DFT results

Formula & Space group & Case & experiment & Theory & Remark & Result \\
\hline
GdAuGa & Imm2 & - & - & r²SCAN & - & highest magnetic moment on any atom 7.12 Bohr magnetons; saturation magnetic polarisation Js 0.01 T; magnitude of the spin polarisation of the Fermi-level density of states 6 %; energy by which FM order is favored over the best competing order 0.0 meV per magnetic atom \\
CuBeP & F-43m & - & - & r²SCAN & - & magnetic moment per atom 0.00 Bohr magnetons per atom \\
Cs3CoS3 & Cmcm & element: Co & - & PBEsol+U+V (U and V by linear response) & - & largest magnetic moment on any atom calculated with PBEsol+U+V 2.54 Bohr magnetons \\
EuMn2Si2 & I4/mmm & - & - & r²SCAN & - & enthalpy of formation -0.55 eV atom⁻¹ \\
Ba2InNbO6 & Fm-3m & - & - & r²SCAN & - & decomposition energy per O2 released 7.15 eV per molecule; relative mass loss Δm/m0 for the first O2 release step 4.8 % \\
KVF3 & R-3m & - & KVF3 (Pm-3m): volume = 14.10 Å³/atom (diffraction) & PBE0 & - & mean atomic volume 14.8 Å³ per atom \\
TmMn6Ge6 & P6/mmm & - & - & r²SCAN & 4f moments left out & highest magnetic moment on any atom 2.44 Bohr magnetons; saturation magnetic polarisation Js 0.00 T; magnitude of the spin polarisation of the Fermi-level density of states 0.0 %; energy by which FM order is favored over the best competing order -20 meV per magnetic atom \\
Y2Rh3Ge5 & Ibam & - & - & r²SCAN & the magnetic order is undecided & highest magnetic moment on any atom 0.11 Bohr magnetons; saturation magnetic polarisation Js 0.01 T; magnitude of the spin polarisation of the Fermi-level density of states 9 %; energy by which FM order is favored over the best competing order 0.0 meV per magnetic atom \\